PbCrO4 (lead(II) chromate) [P2_1/c] by PBE+U -> elastic stiffness c33 46.3 GPa, elastic stiffness c44 21.9 GPa, elastic stiffness c66 15.7 GPa
L12 ZrRh3 by PBE -> elastic stiffness c33 318 GPa, elastic stiffness c44 142 GPa, elastic stiffness c66 142 GPa
CoCO3 [R-3c] by r2SCANh -> elastic stiffness c33 166 GPa, elastic stiffness c44 56.2 GPa, elastic stiffness c66 78.0 GPa
Rb2CuCl4 (rubidium tetrachlorocuprate(II)) [Cmce] by PBEsol -> elastic stiffness c33 25.1 GPa, elastic stiffness c44 13.5 GPa, elastic stiffness c66 5.5 GPa
MnWO4 [P2/c] by PBE+U -> elastic stiffness c33 241 GPa, elastic stiffness c44 55.3 GPa, elastic stiffness c66 24.7 GPa
clinopyroxene LiCrGe2O6 [P2_1/c] by AM05 -> elastic stiffness c33 155 GPa, elastic stiffness c44 56.9 GPa, elastic stiffness c66 62.6 GPa
CaB6 (calcium boride) [Pm-3m] by PBE+D3 -> elastic stiffness c33 452 GPa, elastic stiffness c44 41.1 GPa, elastic stiffness c66 41.1 GPa
Nb2SnC MAX phase [P63/mmc] by HSEsol -> elastic stiffness c33 305 GPa, elastic stiffness c44 127 GPa, elastic stiffness c66 92.5 GPa
bunsenite (nickelous oxide) by revPBE -> elastic stiffness c33 310 GPa, elastic stiffness c44 58.5 GPa, elastic stiffness c66 58.5 GPa [lab value: C44 = 105 GPa (NaCl-type, 296 K)]
diopside (CaMgSi2O6) [C2/c] by revPBE+D3 -> elastic stiffness c33 259 GPa, elastic stiffness c44 78.8 GPa, elastic stiffness c66 76.5 GPa
cadmium silicon diphosphide chalcopyrite by r2SCAN -> elastic stiffness c33 110 GPa, elastic stiffness c44 57.9 GPa, elastic stiffness c66 54.0 GPa
cubic cobaltosic oxide by r2SCAN+rVV10 -> elastic stiffness c33 322 GPa, elastic stiffness c44 109 GPa, elastic stiffness c66 109 GPa
chalcopyrite silver selenogallate by HSE06 -> elastic stiffness c33 66.4 GPa, elastic stiffness c44 25.1 GPa, elastic stiffness c66 28.1 GPa [lab value: C33 = 70.7 GPa (inelastic neutron scattering), C44 = 21.2 GPa (inelastic neutron scattering), C66 = 24.7 GPa (inelastic neutron scattering)]
FeAl [Pm-3m] by AM05 -> elastic stiffness c33 283 GPa, elastic stiffness c44 156 GPa, elastic stiffness c66 156 GPa
Li2B4O7 (LB4) [I4_1cd] by vdW-DF3-opt2 -> elastic stiffness c33 45.1 GPa, elastic stiffness c44 54.3 GPa, elastic stiffness c66 54.2 GPa [lab value: C33 = 55.4 GPa (tetragonal), C44 = 57.3 GPa (tetragonal), C66 = 47.4 GPa]
zinc blende boron monophosphide [F-43m] by PBEsol -> elastic stiffness c33 346 GPa, elastic stiffness c44 188 GPa, elastic stiffness c66 188 GPa [lab value: C44 = 160 GPa (zincblende, 298 K, Brillouin scattering)]
δ-niobium(III) nitride by HSE06 -> elastic stiffness c33 769 GPa, elastic stiffness c44 89.1 GPa, elastic stiffness c66 89.1 GPa [lab value: C44 = 117 GPa (295 K, neutron scattering)]
B1 silver monobromide by PBE -> elastic stiffness c33 52.8 GPa, elastic stiffness c44 7.5 GPa, elastic stiffness c66 7.5 GPa [lab value: C44 = 7.2 GPa (single crystal, 293 K, ultrasonic)]
MnB4 [P21/c] by B3LYP -> elastic stiffness c33 532 GPa, elastic stiffness c44 244 GPa, elastic stiffness c66 240 GPa
perovskite calcium metastannate by r2SCAN+D4 -> elastic stiffness c33 268 GPa, elastic stiffness c44 81.2 GPa, elastic stiffness c66 101 GPa
ReB4 (rhenium tetraboride) [P6_3/mmc] by PBEsol -> elastic stiffness c33 1042 GPa, elastic stiffness c44 189 GPa, elastic stiffness c66 226 GPa
B1 lead monoselenide by r2SCAN+rVV10 -> elastic stiffness c33 138 GPa, elastic stiffness c44 17.9 GPa, elastic stiffness c66 17.9 GPa [lab value: C44 = 15.9 GPa (rock salt, 298 K)]
post-perovskite calcium iridate by LDA -> elastic stiffness c33 388 GPa, elastic stiffness c44 70.6 GPa, elastic stiffness c66 64.4 GPa
calcite-type magnesium carbonate by SCAN -> elastic stiffness c33 167 GPa, elastic stiffness c44 61.1 GPa, elastic stiffness c66 99.7 GPa [lab value: C33 = 153.7 GPa (Brillouin spectroscopy), C44 = 54.8 GPa (magnesite), C66 = 93 GPa (Brillouin scattering)]
ulexite (NaCaB5O6(OH)6·5H2O) by MS2 -> elastic stiffness c33 62.3 GPa, elastic stiffness c44 17.3 GPa, elastic stiffness c66 11.5 GPa
chromium germanium carbide MAX phase by SCAN -> elastic stiffness c33 230 GPa, elastic stiffness c44 100 GPa, elastic stiffness c66 79.4 GPa
KTaO3 (potassium metatantalate) [Pm-3m] by PBE+D3 -> elastic stiffness c33 436 GPa, elastic stiffness c44 99.3 GPa, elastic stiffness c66 99.3 GPa [lab value: C44 = 109 GPa (at room temperature)]
gillespite (BaFeSi4O10) by PBEsol -> elastic stiffness c33 93.1 GPa, elastic stiffness c44 18.1 GPa, elastic stiffness c66 42.2 GPa
layered LiCoO2 [R-3m] by r2SCAN+D4 -> elastic stiffness c33 247 GPa, elastic stiffness c44 70.9 GPa, elastic stiffness c66 148 GPa
Ca4Al6WO16 [I-43m] by BEEF-vdW -> elastic stiffness c33 107 GPa, elastic stiffness c44 52.6 GPa, elastic stiffness c66 52.6 GPa
B1 strontium monoxide by r2SCAN+rVV10 -> elastic stiffness c33 194 GPa, elastic stiffness c44 54.9 GPa, elastic stiffness c66 54.9 GPa [lab value: C44 = 56 GPa (NaCl type, single crystal, 298 K, adiabatic)]
rock-salt NaF [Fm-3m] by BLYP -> elastic stiffness c33 88.4 GPa, elastic stiffness c44 27.4 GPa, elastic stiffness c66 27.4 GPa [lab value: C44 = 28 GPa (single crystal, 298 K, adiabatic)]